Calculated properties

Q: What does SevenNet-l3i5 (machine-learned potential) give for Li2NbBiO6 (No. 146)?
A: The bulk modulus is 68 GPa.

Q: What does MACE-MPA-0 (machine-learned potential) give for WNbIrPt (No. 25)?
A: The bulk modulus is 311 GPa.

Task: estimate the DFT-PBE result for SnSi3O8 (Immm).
Answer: bulk modulus 232 GPa

Q: What does MACE-MPA-0 (machine-learned potential) give for HfGe3Si2N8 (No. 6)?
A: The bulk modulus is 174 GPa.

Q: What does DFT-PBE give for Hf2N2S (No. 194)?
A: The bulk modulus is 170 GPa.

Q: What does Stillinger-Weber (force field) give for Cd4ZnSe5 (No. 44)?
A: The bulk modulus is 56 GPa.

Task: estimate the PET-OMat-S (machine-learned potential) result for Sr2VSbO6 (No. 123).
Answer: bulk modulus 144 GPa

Q: What does PET-OMat-S (machine-learned potential) give for LiInCo4Se8 (No. 216)?
A: The bulk modulus is 67 GPa.

Task: estimate the MACE-MPA-0 (machine-learned potential) result for Ru2GeSi (No. 11).
Answer: bulk modulus 194 GPa

Task: estimate the r2SCAN+rVV10 result for orthorhombic germanium selenide.
Answer: bulk modulus 28 GPa
In the lab, GeSe (Pnma) shows a bulk modulus of 37.9 GPa.

Q: What does MACE-MPA-0 (machine-learned potential) give for Sr2Hg4TlIn (R-3m)?
A: The bulk modulus is 29 GPa.

Q: What does MACE-MPA-0 (machine-learned potential) give for RuCo2NiSi4 (R-3m)?
A: The bulk modulus is 236 GPa.

Task: estimate the r2SCAN+rVV10 result for y-yttrium disilicate.
Answer: bulk modulus 118 GPa
In experiments on Y2Si2O7 (γ, P21/c), the bulk modulus is 112 GPa (ceramic).

Task: estimate the PET-OMAD-S+D3(BJ) (machine-learned potential) result for In2Ga4P5As (Cm).
Answer: bulk modulus 76 GPa

Task: estimate the MACE-MPA-0+D3(BJ) (machine-learned potential) result for YAl4N5 (No. 71).
Answer: bulk modulus 225 GPa

Q: What does DFT-PBE give for Sr2HfNbO6 (No. 123)?
A: The bulk modulus is 165 GPa.

Q: What does DFT-PBE give for D022 vanadium trialuminide?
A: The bulk modulus is 121 GPa.

Task: estimate the PET-OMat-S (machine-learned potential) result for CoPtPd2Ni4 (P4mm).
Answer: bulk modulus 184 GPa

Q: What does DFT-PBEsol give for L12 Pt3Fe (remark: not the ground state; doubtful)?
A: The bulk modulus is 257 GPa.

Task: estimate the WC result for antiperovskite Sc3SnC.
Answer: bulk modulus 109 GPa

Task: estimate the DFT-PBEsol result for Ga4InN5 (No. 166).
Answer: bulk modulus 218 GPa

Q: What does DFT-PBE give for In2GaSb2As (No. 44)?
A: The bulk modulus is 42 GPa.

Task: estimate the DFT (LDA) result for fcc nickel.
Answer: bulk modulus 256 GPa
When it is measured, the bulk modulus is 186 GPa (fcc).

Q: What does GFN1-xTB (tight binding) give for Ga2PAs (R3m)?
A: The bulk modulus is 63 GPa.

Q: What does PET-MAD-S 1.6 (machine-learned potential) give for TaNb2C3 (No. 8)?
A: The bulk modulus is 230 GPa.

Q: What does SevenNet-0 (machine-learned potential) give for Al3BSb2As2 (Pmm2)?
A: The bulk modulus is 67 GPa.

Task: estimate the MACE-MPA-0 (machine-learned potential) result for MoRu2Co (No. 123).
Answer: bulk modulus 283 GPa

Task: estimate the DFT-PBEsol result for ScInN2 (No. 156).
Answer: bulk modulus 139 GPa

Q: What does PET-OMAD-S (machine-learned potential) give for PbBi (P4/mmm)?
A: The bulk modulus is 50 GPa.

Q: What does GFN1-xTB (tight binding) give for rock-salt aluminum arsenide?
A: The bulk modulus is 91 GPa.
In the lab, AlAs (zincblende, F-43m) shows a bulk modulus of 77 GPa.

Q: What does DFT-PBEsol give for InGaSe2 (No. 123)?
A: The bulk modulus is 61 GPa.

Q: What does MACE-MPA-0 (machine-learned potential) give for Mg2SnGeO6 (No. 146)?
A: The bulk modulus is 174 GPa.